{"compound": "PbCrO₄", "space_group": "I4₁/a", "method": "HSE", "theoretical band gap [eV]": 2.9, "experiment": "PbCrO4 (P21/c): band gap 2.3 eV"}
{"compound": "K2CdSnS4", "space_group": "I-4", "system": "(100) surface, 7.2 Å film", "method": "HSE", "theoretical band gap [eV]": 2.9, "experiment": "bulk K2CdSnS4 (monoclinic): band gap 2.2 eV"}
{"compound": "Al₃BNP₃(010) surface", "space_group": "Cm", "system": "thickness t = 5.2 Å", "method": "HSE", "theoretical band gap [eV]": 0.8}
{"compound": "Ba4N2HBr", "space_group": "R-3m", "method": "GGA-PBEsol", "theoretical band gap [eV]": 1.0}
{"compound": "VFe₂Sn₃", "space_group": "Cmmm", "method": "PBEsol+DMFT", "theoretical band gap [eV]": 0.0}
{"compound": "Pd₄Au₃In₂", "space_group": "C2/m", "method": "HSEsol", "theoretical band gap [eV]": 0.0}
{"compound": "BaSrAgB₂S₆", "space_group": "Cm", "method": "GGA-PBEsol", "theoretical band gap [eV]": 0.0}
{"compound": "FeCo4Ni3", "space_group": "Pm", "method": "PBEsol+DMFT", "theoretical band gap [eV]": 0.0}
{"compound": "SrScCuTe₃(010) surface", "space_group": "P2₁/m", "system": "thickness t = 4.2 Å", "method": "optB88-vdW", "theoretical band gap [eV]": 1.9}
{"compound": "Cd₄SSeTe₂", "space_group": "Pmmm", "method": "HSE", "theoretical band gap [eV]": 0.0}
{"compound": "bcc Au", "method": "WC", "theoretical band gap [eV]": 0.0, "experiment": "Au (Fm-3m): band gap 0 eV (a metal, no gap)"}
{"compound": "Pb3Sn2SSe4", "space_group": "I4/mmm", "system": "(100) surface, 8.5 Å film", "method": "r2SCAN+rVV10", "theoretical band gap [eV]": 1.0}
{"compound": "FePt₅(101̄0) surface", "space_group": "P6̄2m", "system": "thickness t = 8.2 Å", "method": "HSE", "theoretical band gap [eV]": 0.0}
{"compound": "Mg₂ScZn(110) surface", "space_group": "P4mm", "system": "thickness t = 17.8 Å", "method": "HSEsol", "theoretical band gap [eV]": 0.0}
{"compound": "HgTeSe₂", "space_group": "C2/m", "system": "two-dimensional (2D) nanosheet, N = 3 layers", "method": "TPSS", "theoretical band gap [eV]": 0.7}
{"compound": "Pd₅SnTe₂", "space_group": "I4/mmm", "system": "two-dimensional (2D) nanosheet, 1L", "method": "rVV10", "theoretical band gap [eV]": 0.0}
{"compound": "Ga₂TeSe", "space_group": "P3m1", "method": "rev-vdW-DF2", "theoretical band gap [eV]": 0.3, "experiment": "GaTe0.5Se0.5 (alloy, monoclinic, C2/m): band gap 1.8 eV (nanostructure, photoluminescence)"}
{"compound": "GaAl2AsSb2", "space_group": "I-4m2", "system": "(100) surface, 8.5 Å film", "method": "PBEsol+D3(BJ)", "theoretical band gap [eV]": 0.7}
{"compound": "W₃Te₄", "space_group": "R3̄", "method": "r2SCAN+rVV10", "theoretical band gap [eV]": 0.0}
{"compound": "Sc₃Te₄(001) surface", "space_group": "C2/m", "system": "thickness t = 6.3 Å", "method": "r2SCAN+D3(BJ)-ATM", "theoretical band gap [eV]": 0.0}
{"compound": "Pd₃Sn", "space_group": "I4/mmm", "method": "HSE", "theoretical band gap [eV]": 0.0}
{"compound": "Sc2Au2Zn3", "space_group": "C2/m", "system": "(100) surface, 13.2 Å film", "method": "GGA-PBEsol", "theoretical band gap [eV]": 0.0}
{"compound": "SrIrCoB₂(100) surface", "space_group": "I4̄m2", "system": "thickness t = 3.7 Å", "method": "LDA", "theoretical band gap [eV]": 0.0}
{"compound": "BaPt2In", "space_group": "R-3m", "system": "(11-20) surface, 6.9 Å film", "method": "AM05", "theoretical band gap [eV]": 0.0}
{"compound": "Y₂CoZn(110) surface", "space_group": "Fm3̄m", "system": "thickness t = 4.8 Å", "method": "HSE", "theoretical band gap [eV]": 0.0}
{"compound": "Sc₃GeTe₂(010) surface", "space_group": "Fddd", "system": "thickness t = 8.5 Å", "method": "HSE", "theoretical band gap [eV]": 0.0}
{"compound": "Zr₅MnSb₂(100) surface", "space_group": "I4/mcm", "system": "thickness t = 11.0 Å", "method": "HSE", "theoretical band gap [eV]": 0.0}
{"compound": "ScCoNiGe₂(100) surface", "space_group": "I4̄m2", "system": "thickness t = 3.8 Å", "method": "HSEsol", "theoretical band gap [eV]": 0.0}
{"compound": "Ni₇PdCu₄Sn₄", "space_group": "Pmmm", "method": "HSE", "theoretical band gap [eV]": 0.0}
{"compound": "CaHgO₂", "space_group": "P6₃/mmc", "method": "HISS", "theoretical band gap [eV]": 4.3}
{"compound": "LaCu2P2", "space_group": "P-3m1", "system": "(10-11) surface, 12.1 Å film", "method": "HSE", "theoretical band gap [eV]": 0.0}
{"compound": "Sr₆TiMnSn₂O₁₄", "space_group": "Amm2", "method": "HSE", "theoretical band gap [eV]": 2.5}